1. super-tetragonal BFO, ε_biax = -1.6% in the (001) plane: rev-vdW-DF2 volume 12.9 Å³ per atom [lab value: unstrained BiFeO3 (R3c): volume = 12.48 Å³/atom (diffraction)]
2. fluorite-type Al2Cu (Fm-3m), at 20 GPa: WC calculated band gap 0.00 eV [lab value: Al2Cu (Al2Cu type, I4/mcm) at ambient pressure: band gap = 0 eV (a metal, no gap)]